Computed values

Compound, Space group, Case, experiment, Method, Result
orthorhombic SnSe(011) slab, "Pnma, no. 62", -, -, r2SCAN+rVV10, surface energy per unit area 0.38 J/m²
Pd6Ga2B, "Fm-3m, no. 225", -, -, DFT (PBEsol), average volume per atom 13.9 Å^3/atom
CuMg2GaW4O16, "P2/c, no. 13", -, -, hybrid DFT (HSE06), net spin moment 0.00 μB per atom
Sr8PtBi5, "I-4, no. 82", -, -, r2SCAN+rVV10, mean E_vac for a set of vacancies 0.87 eV
ordered CuAl5Te0.2S7.8, "P1, no. 1", -, -, r2SCAN+rVV10, E_form -1.14 eV atom⁻¹
Sr15HgW8O40, "P1, no. 1", -, -, DFT (r2SCAN), net spin moment 0.00 μB per atom
TiSi2O6, "Pbca, no. 61", -, -, "r2SCAN (on a learned potential's structures, which DFT didn't relax again where its forces were small, with any size correction from that potential's own relaxations)", diffusion barrier of interstitial copper along the most favourable path 1.53 eV
KCu2SiTe4, "I-42m, no. 121", -, -, "a learned potential, on a structure that the potential relaxed and DFT didn't", "volume after relaxation with a machine-learning interatomic potential instead of DFT 27.92 Å^3/atom; formation energy from a machine-learning potential on its own relaxed structure without DFT relaxation -0.275 eV atom⁻¹; machine-learned force field energy above the hull of competing phases (MLFF-optimised geometry, not optimised by DFT) 97 meV/atom"
Ag3TaS4, "P-43m, no. 215", -, -, hybrid DFT (HSE06), E_form -0.61 eV atom⁻¹
CdIn2Se4, "R-3m, no. 166", -, -, "the study of doping limits (r2SCAN+rVV10, against HSE06's band edges)", p-type Fermi level limit above Ev 0.81 eV; depth of the n-type pinning level below the bottom of the conduction band -0.39 eV
HfMo2In2C2, "P6_3/mmc, no. 194", -, -, DFT (r2SCAN), E_form -0.36 eV atom⁻¹
Al4GeO8, "C2/m, no. 12", -, -, hybrid DFT (HSE06), calculated bandgap 5.95 eV
Chevrel-phase UMo6S8, -, -, -, DFT (r2SCAN), maximum atomic magnetic moment μ_max 2.40 μB; μ_0M_s 0.00 T; magnitude of the spin polarization at the Fermi level 0.00 %; energy of the lowest non-ferromagnetic order relative to the ferromagnetic state -6 meV per magnetic atom
ordered MnCoGe0.5Si0.5(101) slab, "P2_1/m, no. 11", slab: large, -, RPBE, RPBE ΔE_ads(*C) 1.82 eV; RPBE ΔE_ads(*O) -0.25 eV; carbon adsorption energy minus oxygen adsorption energy calculated with the RPBE functional 2.06 eV
Cd(OH)F, "R3m, no. 160", -, -, r2SCAN+rVV10, incompressibility 68 GPa
Hf3Ti4TlPbB12, "P3m1, no. 156", -, -, DFT (r2SCAN), average surface energy of the equilibrium crystal shape 0.77 J/m²; proportion of the equilibrium particle surface occupied by the dominant facet type 81 %; Wulff shape elongation 1
RbAg2AsS4, "P3_121, no. 152", -, -, r2SCAN+rVV10, average volume per atom 24.5 Å^3/atom
HfSiTe, "P4/nmm, no. 129", -, -, r2SCAN+D4, sliding energy barrier 6.39 meV Å⁻²; energy barrier for interlayer sliding at the more resistant gap if two exist 6.39 meV Å⁻²
HfInB, "C2/m, no. 12", no spin, -, DFT (r2SCAN), E_form -0.59 eV atom⁻¹
GaSiTe, R-3m, -, -, DD-r2SCANH with spin-orbit coupling, calculated bandgap 1.20 eV
(CO2)5(BCl3), "P1, no. 1", -, -, r2SCAN+rVV10, density 1.65 g/cm3; energy relative to competing phases 23 meV/atom; cohesive energy 5.38 eV atom⁻¹
P-phase NaNbO3, "Pbcm, no. 57", -, volume = 11.92 Å³/atom (diffraction), DFT (r2SCAN), average volume per atom 11.9 Å^3/atom
Sc2B3C(001) slab, "Fmmm, no. 69", -, -, DFT (r2SCAN), workfunction 3.28 eV
BN(0001) slab, "P-62c, no. 190", -, -, r2SCAN+D4, ionization potential 6.06 eV